Formula	Space group	Theory	Remark	Result	expt.
wurtzite ZnO	P63mc	PET-OMAD-S (machine-learned potential)	-	volume 12 A^3/atom	volume = 11.80 Å³/atom (diffraction)
cubic rhenium(VI) oxide	-	RPBE	-	lowest Γ-point phonon frequency excluding acoustic modes (imaginary reported as negative) 333.5 cm-1	-
wurtzite MgSe	P63mc	DFT-PBEsol	-	calculated min. direct gap 2.522 eV	MgSe (zinc blende, F-43m): band gap = 4.05 eV (300 K)
tetragonal ordered Zr0.5Hf0.5C	P4/mmm	DFT-PBEsol	without LO-TO splitting	highest phonon wavenumber at q = 0 (without LO–TO splitting) 563 cm-1	-